DFT results

When TlGaSe2 (I4/mcm) is measured, the volume is 26.01 Å³/atom (diffraction). According to r2SCAN+rVV10, the thallium gallium selenide TlGaSe2 (space group I4/mcm, No. 140) has a volume of 25.9 Å³ per atom.

At the r2SCAN meta-GGA level, ordered Nb3In0.5Al0.5 (space group F4132, No. 210) shows a volume of 18.1 Å³ per atom.

Measurements on LiBr·H2O (Cmcm) find a volume of 12.80 Å³/atom (diffraction). At the r2SCAN+rVV10 level, LiBr·H2O (space group Cmcm, No. 63) shows a volume of 12.4 Å³ per atom.

At the r2SCAN meta-GGA level, Th3Fe4Si4 (space group I4/mmm) shows a volume of 17.7 Å³ per atom.

At the DFT (PBE) level, LaMn2Al2B (space group P4/mmm) shows a volume of 16.0 Å³ per atom.

As measured, Ba2Cd2Sb3 (C2/m) has a volume of 33.44 Å³/atom (170 K, diffraction). According to HSEsol, the barium cadmium antimonide Ba2Cd2Sb3 (space group C2/m, No. 12) has a volume of 33.0 Å³ per atom.

Experiment gives BaCoO3 (P-6m2) a volume of 13.11 Å³/atom (diffraction). According to r2SCAN+U, the barium cobalt oxide BaCoO3 (space group Cmc21, No. 36) has a volume of 17.0 Å³ per atom.

In the lab, MgO2H2 (P-3m1) shows a volume of 8.15 Å³/atom (diffraction). At the vdW-DF-cx level, MgO2H2 (space group I41/amd) shows a volume of 6.5 Å³ per atom.

According to HSE06 hybrid DFT, KSiBO4 (space group Cm, No. 8) has a volume of 11.9 Å³ per atom.

At the DFT (PBE) level, the Rb-Sn-Bi compound RbSnBi (space group P63mc, No. 186) (without spin polarization) shows a volume of 42.5 Å³ per atom.

According to r2SCAN meta-GGA, Ba2LaCuZrO7 (space group I4mm, No. 107) has a volume of 14.5 Å³ per atom.

At the r2SCAN meta-GGA level, La3Mn2Si2H5 (space group I4/mmm) shows a volume of 15.2 Å³ per atom.